Q: What does r2SCAN+rVV10 give for Sc3PdAl3Ge2 (space group P-62m)?
A: The compression modulus is 111 GPa.

Task: estimate the r2SCAN result for Rb3GeS3 (space group C2/m).
Answer: compression modulus 21 GPa

Task: estimate the r2SCAN result for perovskite CaRhO3 (space group Pnma).
Answer: compression modulus 185 GPa

Task: estimate the r2SCAN+rVV10 result for InGeSe (space group R-3m).
Answer: compression modulus 35 GPa

Task: estimate the r2SCAN result for Cr3Ir7 (space group Amm2).
Answer: compression modulus 276 GPa

Q: What does r2SCAN give for MgGeO3 (space group Pbca)?
A: The compression modulus is 118 GPa.
In experiments on MgGeO3 (ilmenite, R-3), the bulk modulus is 187 GPa.

Q: What does PBEsol give for MgGa2SiN4 (space group I-42m)?
A: The compression modulus is 186 GPa.

Task: estimate the r2SCAN result for V7Sn (space group I4/mmm).
Answer: compression modulus 146 GPa

Task: estimate the r2SCAN result for Y7Zr8NbN16 (space group P-1).
Answer: compression modulus 220 GPa

Task: estimate the r2SCAN+rVV10 result for NiGa3(NO2)4(NO3)16 (space group P1).
Answer: compression modulus 19 GPa

Q: What does r2SCAN give for LiBiSiO4 (space group Pnma)?
A: The compression modulus is 72 GPa.

Q: What does PBEsol give for SrSc2O4 (space group Pnma)?
A: The compression modulus is 153 GPa.

Q: What does r2SCAN give for Mn3WO6 (space group R3)?
A: The compression modulus is 143 GPa.

Q: What does r2SCAN give for Cs2CaCl4 (space group I4/mmm)?
A: The compression modulus is 20 GPa.

Q: What does r2SCAN give for UCo2Ge2 (space group I4/mmm)?
A: The compression modulus is 134 GPa.

Q: What does PBEsol give for Ti4Nb3Mo2 (space group P-1)?
A: The compression modulus is 164 GPa.

Q: What does r2SCAN give for Ca4Cu3Si (space group Pmm2)?
A: The compression modulus is 43 GPa.

Q: What does r2SCAN give for TiGeO4 (space group P-42_1m)?
A: The compression modulus is 243 GPa.

Task: estimate the r2SCAN result for Cu2ZnSiTeSe3 (space group P1).
Answer: compression modulus 66 GPa

Q: What does r2SCAN give for CdIn4P4S (space group R3m)?
A: The compression modulus is 66 GPa.